Calculated properties

Formula	Symmetry	System	Theory	Mean atomic volume [Å^3/atom]	experimental value
GeSiSn6	P-4m2	superlattice with a 1 + 1 repeat	PET-MAD-S 1.6 (machine-learned potential)	31.8	-
fergusonite lutetium tantalate	C2/c	-	SevenNet-0 (machine-learned potential)	12.0	LuTaO4 (P2/c): volume 11.92 Å³/atom (diffraction)
HfMoO8V2	C222	superlattice with a 2 + 2 repeat	PET-OMat-S (machine-learned potential)	12.7	-
GeSnTe2	Cm	-	DFT-LDA	28.4	-
AsCa2H	P4/mmm	-	DFT (PBEsol)	21.3	-
H6InMg2Tl	P4/mmm	superlattice with a 1 + 1 repeat	MACE-MPA-0 (machine-learned potential)	12.7	-
CsSnCl2Br	P4/mmm	-	MS2	36.1	-
AgNi2Sn	Fm-3m	-	SevenNet-l3i5 (machine-learned potential)	14.9	-